## pyrochlore Lu2Ti2O7
DFT-HSE06 results
theoretical smallest direct gap: 4.270 eV

## ScAl3O6 [R3, no. 146]
DFT-HSE06 results
theoretical smallest direct gap: 7.084 eV

## MoSeS [P-3m1, no. 164], -1% strain applied along the [11-20] axis
HSE06@PBE results
theoretical smallest direct gap: 1.233 eV

## LiAg7O4 [C2/m, no. 12]
PBE0@PBE results
theoretical smallest direct gap: 2.162 eV

## Mg3ZnO4 [P4/mmm, no. 123]
DFT-PBE results
theoretical smallest direct gap: 3.291 eV

## MoSTe [P-3m1, no. 164], (0001) plane strained biaxially by -0.8%
GW (G0W0@LDA) results
theoretical smallest direct gap: 1.655 eV

## rocksalt SrTe, (001) plane strained biaxially by +1.6%, remaining dimensions unchanged
DFT-PBE results
theoretical smallest direct gap: 2.768 eV
expt.: unstrained SrTe (Fm-3m): smallest direct gap = 3.6 eV (optical spectroscopy)

## GaAlSb2 [P-4m2, no. 115]
DFT-PBE results
theoretical smallest direct gap: 0.345 eV

## ZrSnS4 [P-3m1], on the lattice of ZrSnSe4
LDA (VWN) results
theoretical smallest direct gap: 1.421 eV

## InAl3O6 [R3, no. 146], (0001) plane strained biaxially by +2.4%
HSE06@PBE results
theoretical smallest direct gap: 5.053 eV

## GaAsP2Se6 [P21, no. 4]
SCAN results
theoretical smallest direct gap: 0.754 eV

## Al2TaNbO8 [Cm, no. 8], (001) plane strained biaxially by +1.5%, remaining dimensions unchanged
HSE06@PBE results
theoretical smallest direct gap: 5.778 eV

## SnGeS2 [Pmn21], at 8 GPa
PBEsol0 results
theoretical smallest direct gap: 1.911 eV

## YLaSi2O7 [C2], on the lattice of YLuSi2O7
DFT-PBE results
theoretical smallest direct gap: 5.192 eV

## MgZnTe2 [P3m1, no. 156], (11-20) plane strained biaxially by +3%
DFT-PBEsol results
theoretical smallest direct gap: 0.997 eV

## WTeO6 [R-3, no. 148], (0001) plane strained biaxially by +2%
HSE06@PBE results
theoretical smallest direct gap: 3.196 eV

## 8H-ZnS [P63mc, no. 186], (0001) plane strained biaxially by +1.6%, remaining dimensions unchanged
DFT (LDA) results
theoretical smallest direct gap: 2.016 eV
expt.: unstrained ZnS (8H, P63mc): band gap = 3.83 eV

## MgGa2O4 [R3m, no. 160]
HSE06@PBE results
theoretical smallest direct gap: 3.966 eV

## Y2Sc4InN7 [R3m, no. 160], (11-20) plane strained biaxially by +3%, remaining dimensions unchanged
DFT-PBE results
theoretical smallest direct gap: 0.887 eV

## HfTiO4 [P63, no. 173]
GW (G0W0@PBE) results
theoretical smallest direct gap: 6.333 eV

## 2H-SiC [P63mc]
HSEsol results
theoretical smallest direct gap: 4.963 eV
expt.: SiC (3C, F-43m): smallest direct gap = 6.0 eV (298 K)

## Na3As-type Na3Sb
PBE+D3 results
theoretical smallest direct gap: 0.455 eV
expt.: band gap = 1.1 eV (hexagonal, Na3As type, n-type)

## Au2SnS3 [Cc]
HSE06@PBE results
theoretical smallest direct gap: 2.050 eV

## In3GaN4 [P3m1, no. 156], +1.6% [0001] uniaxial strain, lateral dimensions fixed
DFT-HSE06 results
theoretical smallest direct gap: 0.731 eV